r²SCAN gives orthorhombic Cs4Ag2AsSb [Amm2] a volume of 39.9 Å³ per atom.

r2SCAN+D3(BJ) gives triclinic C30H20 [P-1] (at 1 GPa) (remark: doubtful) a mean electron mass of 2.81 electron masses.

r²SCAN gives Zr3Bi2Sb [Cmcm] (-1.5% uniaxial strain along [010]) a density of states within about 0.4 eV of the Fermi level of 0.574 states/eV per atom, an energy relative to the unstrained cell of 2.911 meV/atom and a uniaxial stress, positive in tension of -2.652 GPa.

r²SCAN predicts that monoclinic Sr2Mn2CP2 [C2/m] has an energy of formation of -0.63 eV per atom.

MACE-MPA-0 (machine-learned potential) predicts that rhombohedral ScHfP2 [R-3m] has an elastic constant C44 of 105.1 GPa, a Poisson's ratio (Hill average) of 0.206, a longitudinal speed of sound in a polycrystal of 5.807 km/s, a transverse speed of sound in a polycrystal of 3.534 km/s and an elastic Debye temperature of 443.8 K.

r2SCAN+D3(BJ) gives orthorhombic NbW2MoS8 [Pmm2] (+2.4% [001]/[100] shear strain) a mean distance to the nearest neighbour of 2.405 Å, a shortest distance from S to its first shell of neighbours of 2.400 Å and a longest distance from S to its first shell of neighbours of 2.449 Å.

PBEsol gives PtNiAl2 [I-4m2] a bulk modulus of 186 GPa.

r2SCAN+rVV10 predicts that monoclinic ZrSn2S4Se2 [Cm] has a theoretical band gap of 0.80 eV.

TASK predicts that LiNbO3-type zinc metagermanate has a mean electron mass of 0.29 electron masses.

AM05 predicts that galena (PbS) [Fm-3m] (-0.5% biaxial strain in the (110) plane) has a lowest optical phonon at the zone centre (negative if imaginary) of 84.17 cm⁻¹.

TASK gives orthorhombic beryllium silicon nitride (-1.5% (010) biaxial strain) a mean electron mass of 0.45 electron masses.

PBEsol predicts that tetragonal Ga5P2AsSb2 [I-4m2] (-3% (001) biaxial strain) has an energy relative to the unstrained cell of 15.97 meV/atom and a mean in-plane stress, positive in tension of -3.635 GPa.

PBEsol gives trigonal Pt2In3 [P-3m1] a volume of 19.7 Å³ per atom.

HSE06 gives hexagonal niobium monoselenide (NbSe) [P6_3/mmc] a density of states within about 0.2 eV of the Fermi level of 0.588 states/eV per atom and a mean Fermi velocity of 6.462 10⁵ m/s.

PBEsol gives hexagonal MnFe6Ge6 [P6/mmm] (-2% uniaxial deformation along [11-20]) a net moment of 0.93 μB per atom.

SevenNet-l3i5 (machine-learned potential) predicts that cubic Ir3Ge [Pm-3m] has a volume of 14.6 Å³ per atom.

PBEsol predicts that Ta3CoBi [P21/m] has a lowest optical phonon at the zone centre (negative if imaginary) of 52.90 cm⁻¹.

MACE-MPA-0 (machine-learned potential) predicts that hexagonal Ni6CuGe [P-6m2] (remark: without LO-TO splitting) has a top optical phonon of 271 cm⁻¹.

PET-OMat-S (machine-learned potential) predicts that CsIO3 [R3m] (-2.4% biaxial strain in the (0001) plane) has a lowest optical phonon at the zone centre (negative if imaginary) of 64.47 cm⁻¹.

MACE-MPA-0 (machine-learned potential) predicts that monoclinic Ti2W5 [C2/m] has an energy of formation of -0.07 eV per atom.

r²SCAN gives tetragonal RbKTiCl6 [I-4] (with the lattice vectors of RbKZrCl6) (remark: doubtful) a hole mass (harmonic mean over directions) of 3.134 m_e.

PBEsol predicts that monoclinic HfZr3Ni2Ge2Si2 [Cm] has a volume of 15.9 Å³ per atom.

MACE-MPA-0 (machine-learned potential) gives B5P2AsSb2 [P1] (P1 order with 56% unlike pairs) a shear modulus (Hill average) of 58.51 GPa, a Young's modulus (Hill average) of 154.0 GPa, a highest zone-centre vibration of the computed cell of 506.5 cm⁻¹, an energy relative to the C2 order of 6.394 meV/atom, a Poisson's ratio (Hill average) of 0.316 and a Vickers hardness (empirical estimate) of 8.834 GPa.

SCAN+rVV10 predicts that rhombohedral NaBrF2 [R-3m] (at 15 GPa) has a hole mass (harmonic mean over directions) of 0.776 m_e.

M06-SX predicts that trigonal TiPt2S5Se [P3m1] has a theoretical smallest direct gap of 1.139 eV.

r²SCAN predicts that tetragonal CaPt2GaPb [P4/nmm] (-1.6% (001) biaxial strain) has a lattice constant a of 4.151 Å, a lattice constant c of 12.13 Å, a density of 11.24 g/cm³, a mean distance to the nearest neighbour of 2.748 Å, a shortest distance from Ga to its first shell of neighbours of 2.544 Å and a longest distance from Ga to its first shell of neighbours of 2.544 Å.

r²SCAN gives tetragonal Pt5Sn2 [P4/mmm] (+1% uniaxial deformation along [110]) a lattice constant a of 4.039 Å, a lattice constant c of 7.557 Å, a density of 16.34 g/cm³, a mean distance to the nearest neighbour of 2.739 Å, a shortest distance from Sn to its first shell of neighbours of 2.704 Å and a longest distance from Sn to its first shell of neighbours of 2.871 Å.

r2SCAN+rVV10 predicts that triclinic C6H6Cl6FeO9Ru2 [P-1] (at 1.5 GPa) has a longest distance from H to its first shell of neighbours of 0.996 Å and a change in volume of -7.477 %.

r²SCAN gives antifluorite magnesium germanide (with the lattice vectors of Mg2Si) a shear modulus (Hill average) of 51.64 GPa, a Young's modulus (Hill average) of 120.3 GPa, an elastic constant C11 of 129.8 GPa, an elastic constant C12 of 24.81 GPa and an elastic constant C44 of 51.08 GPa. When unstrained Mg2Ge (Fm-3m) is measured, the shear modulus is 46.9 GPa (single crystal, isotropic average of measured single-crystal elastic constants), the C11 is 118 GPa (single crystal, 298 K, adiabatic), the C12 is 23 GPa (sound velocities) and the C44 is 47 GPa (single crystal, 298 K, adiabatic).

HSE12s gives cubic AgCu4Sn [F-43m] a theoretical band gap of 0.00 eV.

PBEsol predicts that tetragonal Sc4AlInSi4 [P4/m] (+2.25% [110]/[001] shear strain) has a density of states within about 0.2 eV of the Fermi level of 0.356 states/eV per atom, an energy relative to the unstrained cell of 2.614 meV/atom and a shear stress of 2.117 GPa.

DD-RSH-CAM gives CaHfO3 [R-3] a theoretical smallest direct gap of 8.218 eV.